GGA-PBE gives Y2Sc4AlInN8 (P-1) a ΔH_f of -1.39 eV atom⁻¹.
PET-MAD-S 1.6 (machine-learned potential) predicts that InGa2AlSb4 (No. 46) has a ΔH_f of -0.23 eV atom⁻¹.
SevenNet-l3i5 (machine-learned potential) predicts that Ta3HfMn2Sb2 (No. 6) has a ΔH_f of -0.06 eV atom⁻¹.
GGA-PBE predicts that AgCoGaO3 (No. 31) has a ΔH_f of -0.85 eV atom⁻¹.
As measured, TiN (Fm-3m) has a formation enthalpy of -80.5 kcal/mol (face-centred cubic). PET-MAD-S 1.6 (machine-learned potential) gives TiN a ΔH_f of -1.99 eV atom⁻¹.
GGA-PBEsol predicts that Pb2Si2Ge3C (Fmm2) has a ΔH_f of 0.43 eV atom⁻¹.
PW91 gives HfTi2Si3C6 (No. 157) (remark: doubtful: it includes the strain energy of another functional's geometry) a ΔH_f of -0.16 eV atom⁻¹.
Experiment gives AuCu3 (Pm-3m) a formation enthalpy of -29 kJ/mol (320 K). MACE-MPA-0 (machine-learned potential) predicts that AuCu3 (P-6m2) has a ΔH_f of 0.07 eV atom⁻¹.
GGA-PBE predicts that TaNbRu2 (No. 123) has a ΔH_f of -0.28 eV atom⁻¹.
GGA-PBEsol predicts that Ti3VMn4B4 (Amm2) has a ΔH_f of -0.51 eV atom⁻¹.
GGA-PBE predicts that K2WBr5Cl (No. 107) has a ΔH_f of -1.14 eV atom⁻¹.
optB88-vdW gives a 2D slab of WReSe4 (No. 8) (1-layer) (remark: doubtful: it includes the strain energy of another functional's geometry) a ΔH_f of -0.23 eV atom⁻¹.
PET-MAD-S 1.6 (machine-learned potential) predicts that In2BN3 (No. 36) has a ΔH_f of -0.30 eV atom⁻¹.
When ZnSe (F-43m) is measured, the formation enthalpy is -163 kJ/mol, or -0.8447 eV/atom (298 K). MACE-MPA-0 (machine-learned potential) predicts that wurtzite ZnSe (P63mc) has a ΔH_f of -0.73 eV atom⁻¹.
revTPSS gives Ga3As2Sb (Imm2) (remark: doubtful: it includes the strain energy of another functional's geometry) a ΔH_f of -0.22 eV atom⁻¹.
GGA-PBE gives Ag3AuIn4N4I4 (No. 5) a ΔH_f of 0.20 eV atom⁻¹.
GGA-PBEsol predicts that ThP2 (No. 62) has a ΔH_f of -1.14 eV atom⁻¹.
GGA-PBEsol predicts that Ti8Mn4Be3Os (Pm-3m) (remark: doubtful: it includes the strain energy of another functional's geometry) has a ΔH_f of -0.27 eV atom⁻¹.
GGA-PBEsol predicts that HfZrSi2O8 (No. 119) has a ΔH_f of -3.29 eV atom⁻¹.
optB86b-vdW predicts that Ta6Fe7 (No. 166) (remark: doubtful: it includes the strain energy of another functional's geometry) has a ΔH_f of -0.23 eV atom⁻¹.
LAK predicts that a 2D slab of AlFeP2S6 (remark: doubtful: it includes the strain energy of another functional's geometry) has a ΔH_f of -0.47 eV atom⁻¹.
GGA-PBEsol gives Cs2KGaCl6 (No. 216) a ΔH_f of -1.66 eV atom⁻¹.
PET-MAD-S 1.6 (machine-learned potential) predicts that a sheet of ScNbS4 (P2/m) (1 layer) (remark: doubtful: it includes the strain energy of another functional's geometry) has a ΔH_f of -1.47 eV atom⁻¹.
r2SCAN meta-GGA predicts that TaNb3C4 (No. 166) (remark: doubtful: it includes the strain energy of another functional's geometry) has a ΔH_f of -0.70 eV atom⁻¹.
MACE-MPA-0 (machine-learned potential) gives Cu2PdSn (No. 11) a ΔH_f of -0.20 eV atom⁻¹.
MACE-MPA-0 (machine-learned potential) predicts that CoCuAl2 (No. 65) has a ΔH_f of -0.23 eV atom⁻¹.
GGA-PBEsol gives Sr3CrN3 (No. 176) a ΔH_f of -0.96 eV atom⁻¹.
GGA-PBE predicts that LaBiScAlO6 (No. 146) (remark: doubtful: it includes the strain energy of another functional's geometry) has a ΔH_f of -2.84 eV atom⁻¹.
WC predicts that FeMoPSb (No. 6) (remark: doubtful: it includes the strain energy of another functional's geometry) has a ΔH_f of -0.22 eV atom⁻¹.
PET-MAD-S 1.6 (machine-learned potential) gives IrCuAl4 (No. 97) a ΔH_f of -0.46 eV atom⁻¹.
GGA-PBE predicts that HfTaSi (No. 38) has a ΔH_f of -0.32 eV atom⁻¹.
GGA-PBEsol predicts that Pb5S3Te2 (No. 166) has a ΔH_f of -0.47 eV atom⁻¹.